Computed values

We ran r2SCAN on ScNiAl (Cmcm) and found that its heat of formation is -0.62 eV/atom.
We ran PBE on cubic SnPtS (P213) and found that its heat of formation is -0.57 eV/atom.
When tetragonal Pt4CaAs2 (P42/mnm) is calculated with r2SCAN, the heat of formation is -0.61 eV/atom.
We ran HSE06 on orthorhombic ZnGdCsTe3 (Cmcm) and found that its heat of formation is -1.29 eV/atom.
When rhombohedral YCr3B3O9 (R32) is calculated with PBE, the heat of formation is -2.21 eV/atom.
When Ba2TiO4 (P21/c) is calculated with HSE06, the heat of formation is -3.12 eV/atom. In the lab, it shows a formation enthalpy of -538 kcal/mol, or -3.333 eV/atom (298 K).
We ran PBE on Zn3Mn5O12 (P1) and found that its heat of formation is -1.60 eV/atom.
When β-Li3PO4 is calculated with r2SCAN, the heat of formation is -2.59 eV/atom. As measured, it has a formation enthalpy of -2096 kJ/mol (powder, 298.15 K, evaluated thermochemical data).
We ran r2SCAN on monoclinic BeLi2F4 (Cm) and found that its heat of formation is -3.29 eV/atom. As measured, BeLi2F4 (phenacite type, R-3) has a formation enthalpy of -2273.6 kJ/mol, or -3.3663 eV/atom (298.15 K, derived from calorimetric enthalpies of mixing).
When Cu3Au-type Pt3V is calculated with PBE, the heat of formation is -0.44 eV/atom. Experimentally, Pt3V (I4/mmm) has a formation enthalpy of -110 kJ/mol (direct synthesis calorimetry at 1473 K).
When tetragonal AgKF3 (I4/mcm) is calculated with r2SCAN, the heat of formation is -2.04 eV/atom.
When hexagonal Fe3Mn3ScP4 (P-6m2) is calculated with r2SCAN, the heat of formation is -0.67 eV/atom.
We ran r2SCAN on trigonal ScZn2Li3S5 (P3m1) and found that its heat of formation is -1.40 eV/atom.
We ran r2SCAN on cubic MgN6 (Fd-3m) and found that its heat of formation is 0.09 eV/atom.
We ran r2SCAN+U on monoclinic MnBeO3 (C2/m) and found that its heat of formation is -2.28 eV/atom.
We ran PBEsol on CoCrTe (F-43m) and found that its heat of formation is 0.11 eV/atom.
When monoclinic AlLiSeCl2 (Cc) is calculated with r2SCAN+rVV10, the heat of formation is -1.65 eV/atom.
When monoclinic NbRuO4 (Pc) is calculated with r2SCAN, the heat of formation is -1.92 eV/atom.
When marcasite-type OsP2 is calculated with PBE, the heat of formation is -0.54 eV/atom. In experiments on it, the formation enthalpy is -33 kcal/mol (298 K).
When orthorhombic NiFe3Ca2As4 (Ibam) is calculated with r2SCAN, the heat of formation is -0.61 eV/atom.
When triclinic TaMgLi3O5 (P-1) is calculated with r2SCAN, the heat of formation is -2.74 eV/atom.
We ran r2SCAN on orthorhombic Ta3O7F (Cmmm) and found that its heat of formation is -3.16 eV/atom.
When SrB2C2 (I4/mcm) (no spin) is calculated with r2SCAN, the heat of formation is -0.37 eV/atom.
We ran r2SCAN+U on triclinic V16Cr3O18F2 (P-1) and found that its heat of formation is -2.12 eV/atom.